rigid-ion Morse (force field) predicts that Ca2SiO4 [I4/mmm] (at 16 GPa) has a K0 of 255 GPa. As measured, Ca2SiO4 (P21/c) at ambient pressure has a bulk modulus of 103 GPa (powder). DFT (r2SCAN) gives Nb₂Sn₃Ge [Fdd2, #43] (+1.2% axial strain in the [001] direction) a unit-cell parameter a of 5.647 Å, a b-axis lattice constant of 18.34 Å, a lattice parameter c of 9.962 Å, a density of 7.912 g/cm³, a mean nearest-neighbour distance of 2.811 Å and a min. Ge–1NN distance of 2.730 Å. r2SCAN+D3(BJ) gives C₅H₆O₂ [P2₁/c, #14] (remark: without LO-TO splitting) a highest optical phonon frequency at Γ of 3202 cm⁻¹. rVV10 gives Nb₂Se [P4/nmm, #129] (remark: without LO-TO splitting) a highest optical phonon frequency at Γ of 252 cm⁻¹. DFT (PBEsol) predicts that MoFe₂Ge [Ama2, #40] has a net spin moment of 0.8 μB per atom. PET-OMat-S (machine-learned potential) predicts that MgCoSn [P4/nmm, #129] has a G_Hill of 32.44 GPa, a Hill-averaged Young's modulus of 84.76 GPa, an elastic stiffness constant C11 of 127.7 GPa, an elastic stiffness constant C12 of 35.21 GPa, an elastic stiffness constant C13 of 46.54 GPa and an elastic stiffness constant C33 of 148.4 GPa. DFT (PBEsol) predicts that Fe3Pt [P2/m] has a net spin moment of 2.1 μB per atom. Experimentally, Fe0.75Pt0.25 (Pm-3m) has a saturation moment per atom of 2.15 μB. HSEsol predicts that Mg₂HgZn₂S₅ [I4̄m2, #119] has a theoretical min. direct gap of 2.450 eV. DFT (r2SCAN) gives Zn₇S₅SeTe [R3m, #160] (+1.5% axial strain in the [0001] direction) a volume of 21 Å^3/atom. optB86b-vdW gives PtSe [R3̄m, #166] a D(E) averaged from about 0.2 eV below to about 0.2 eV above EF of 0.549 states/eV per atom and a Fermi velocity averaged over the Fermi surface of 6.447 10⁵ m/s. Stillinger-Weber (force field) predicts that Zn₈S₆TeSe [Pm, #6] has a volume of 21 Å^3/atom. vdW-DF2 predicts that oxammite (C₂H₁₀N₂O₅) has an electron effective mass m* of 1.75 m0. hybrid DFT (HSE06) predicts that Ba₄CuAuBi₂ [P4/mmm, #123] has a density of 6.977 g/cm³, a mean nearest-neighbour distance of 3.619 Å, a unit-cell parameter a of 5.909 Å, a lattice parameter c of 8.369 Å and a mean bond length between the Bi site and its 8 nearest neighbours of 3.620 Å. DFT (PBEsol) predicts that Ag₃AuS₂ [R32, #155] has a formation energy per atom of 0.0 eV atom⁻¹. DFT (PBEsol) predicts that NaSbV₄O₁₂ [P1̄, #2] (+2% (001) biaxial strain) has a volume of 15 Å^3/atom. hybrid DFT (HSE06) gives NaO₃I [R3m, #160] a theoretical min. direct gap of 3.337 eV. DFT (PBEsol) predicts that Ti2MnFe [Pm-3m] has an elastic Debye temperature θD of 513.6 K. PET-OMat-S (machine-learned potential) predicts that Mg₃Pt₂Ga₄ [C2/m, #12] has a G_Hill of 29.24 GPa, a Hill-averaged Young's modulus of 78.53 GPa, a Poisson's ratio (Hill) of 0.343, a longitudinal acoustic velocity (polycrystalline average) of 3.934 km/s, a polycrystalline transverse sound velocity of 1.923 km/s and an elastic Debye temperature θD of 248.6 K. DFT (PBEsol) gives Ir₂CoAl₂ [I4/mmm, #139] a net spin moment of 0.4 μB per atom. DFT (PBEsol) gives fluorite-type cobalt disilicide [Fm3̄m, #225] a volume of 12 Å^3/atom. As measured, it has a volume of 12.87 Å³/atom (diffraction). DFT (PBEsol) gives HfNi6Ge6 [P6/mmm] a K0 of 172 GPa. hybrid DFT (HSE06) gives CuInCr₄Se₈ [F4̄3m, #216] (++−− spin pattern) a net spin moment of 0.0 μB per atom. SCAN predicts that Mg₁₀N₄SeS₃ [P1, #1] has a theoretical band gap of 1.9 eV. DFT (PBEsol) gives Mg₂Co₂Ga [Immm, #71] a net spin moment of 0.2 μB per atom.